Hg2Zn5Te7 (I-4m2); MACE-MPA-0+D3(BJ) (machine-learned potential); compression modulus: 49 GPa
cubic CrIn (No. 227); WC; E_f: 0.47 eV/atom
monoclinic Zn4SeTe2S (No. 8), -0.8% uniaxial deformation along [001]; r2SCAN meta-GGA; hole conductivity effective mass (directional harmonic mean): 0.341 m₀; strain energy per atom: 0.411 meV atom⁻¹; uniaxial stress (tension positive): -0.605 GPa
triclinic C50H56F4N4S2 (No. 2); rVV10; volume per atom: 9.1 Å³ per atom; vs expt.: volume = 9.86 Å³/atom (293 K, diffraction)
PbHg5S2Te4 (P3m1); vdW-DF3-opt1 (remark: doubtful: it includes the strain energy of another functional's geometry); E_f: -0.07 eV/atom
orthorhombic Y4CuAuZn2 (No. 25); r2SCAN meta-GGA; volume per atom: 22.3 Å³ per atom
Sr2CuO2ClBr (I4mm); AM05; DOS near EF (about ±0.2 eV): 0.135 states/eV per atom
tetragonal KLaSn2O6 (No. 123), +2.4% strain along [100], no Poisson relaxation; r2SCAN meta-GGA (remark: doubtful); hole conductivity effective mass (directional harmonic mean): 1.892 m₀; strain energy per atom: 6.456 meV atom⁻¹